PBEsol predicts that Na₂SnCd₂Te₄ [C2/m, no. 12] (remark: doubtful) has a harmonic average of the effective mass of holes over crystal directions of 0.396 mₑ.
r2SCAN+D3(BJ) gives ZrW2S6 [C2/m] a crystallographic density Dx of 6.085 g/cm3, an average nearest-neighbor distance of 2.442 Å, a unit-cell parameter a of 12.22 Å, a lattice parameter b of 3.341 Å, a c lattice constant of 9.920 Å and an angle between the a and c axes of the conventional cell of 118.7 degrees.
r2SCAN gives MgAgAl [Imma, no. 74] a D(E) averaged from about 0.4 eV below to about 0.4 eV above EF of 0.243 states/eV per atom and a largest normal-mode wavenumber at the simulation cell's Brillouin-zone center of 409.2 1/cm.
HSE06 predicts that HfZr₂CN₂ [Imm2, no. 44] has a theoretical electronic band gap of 0.00 eV.
PBEsol predicts that NbPd₂Al [P4/mmm, no. 123] (under 6 GPa) has a D(E) averaged from about 0.2 eV below to about 0.2 eV above EF of 0.572 states/eV per atom and a Fermi-surface average of vF of 4.813 10⁵ m/s.
HSE06 predicts that MgGa2GeO6 [R3] (on the lattice of MgGa2SnO6) has a theoretical direct band gap of 4.314 eV.
AFQMC gives ordered Cs₀.₅Rb₀.₅H₂N [Pm, no. 6] a cohesive energy per atom of 2.983 eV atom⁻¹.
rev-vdW-DF2 gives RuAl (ruthenium aluminide) [P2/m, no. 10] a D(E) averaged from about 0.2 eV below to about 0.2 eV above EF of 0.593 states/eV per atom.
PBEsol gives CaIrGe₂ [R3̄m, no. 166] a bulk modulus B of 87 GPa.
PBEsol gives LaYTl₂S₄ [P2/m, no. 10] (under biaxial strain of +0.8% in the (001) plane) a total energy per atom referenced to zero strain of 0.882 meV per atom and a mean biaxial stress (tension positive) of 0.660 GPa.
r2SCAN gives BaLaAu₂As₂ [P3̄m1, no. 164] an electron-phonon resistivity at 300 K of 153.4 micro-ohm cm.
r2SCAN predicts that Ni2STe [P-4m2] has a formation energy of -0.28 eV atom⁻¹.
WC predicts that MnAuGa [P63/mmc] has a D(E) averaged from about 0.2 eV below to about 0.2 eV above EF of 0.572 states/eV per atom, a degree of spin polarisation around EF of -42.75 % and a maximum site-projected spin moment of 3.437 μ_B.
Stillinger-Weber (force field) gives Hg₃S₂Se [P31m, no. 157] a C44 of 20.08 GPa, a Hill-averaged Poisson ratio of 0.341, an aggregate compressional wave velocity VP of 3.412 km/s, a shear sound speed (polycrystalline) of 1.678 km/s and a θD from elastic constants of 189.1 K.
PBEsol predicts that Mg2As2S4BrCl [Cm] (on the lattice of Mg2Sb2S4BrCl) (remark: doubtful) has a direction-averaged optical dielectric constant of 7.332 and a direction-averaged n(0) of 2.708.
PBEsol predicts that YAlWO₆ [P312, no. 149] has an atomic volume of 11.7 A^3/atom.
AM05 predicts that Pd₂Cd₅Cu [Cmmm, no. 65] (using the Pd₂Cd₅Au cell parameters) has a D(E) averaged from about 0.2 eV below to about 0.2 eV above EF of 0.333 states/eV per atom.
SevenNet-0 (machine-learned potential) gives HfPd2P2 [P-3m1] an atomic volume of 16.6 A^3/atom.
HSE06 gives CsPS₂ [R3̄m, no. 166] a theoretical direct band gap of 2.075 eV.
HSE06 gives CuHg₂AlS₄ [I4̄, no. 82] an atomic volume of 22.0 A^3/atom.
r2SCAN predicts that V₄In₂CO [P3̄m1, no. 164] has a crystallographic density Dx of 7.067 g/cm3, an average nearest-neighbor distance of 2.246 Å, a unit-cell parameter a of 3.117 Å, a c lattice constant of 12.89 Å and a mean distance between the vanadium site and the 3 closest atoms of 2.019 Å.
HSE06 gives K₂ScSbS₄ [P2/m, no. 10] a theoretical electronic band gap of 2.12 eV.
r2SCAN gives Cu₂SnS₃ (dicopper tin trisulfide) [Imm2, no. 44] an atomic volume of 20.0 A^3/atom. Measurements on Cu2SnS3 (Cc) find a volume of 20.11 Å³/atom (diffraction).
PBEsol gives Nb2Ta2CN3 [P3m1] a C33 of 778.8 GPa, a C44 of 229.2 GPa, a Hill-averaged Poisson ratio of 0.238, an aggregate compressional wave velocity VP of 7.287 km/s, a shear sound speed (polycrystalline) of 4.275 km/s and a θD from elastic constants of 637.4 K.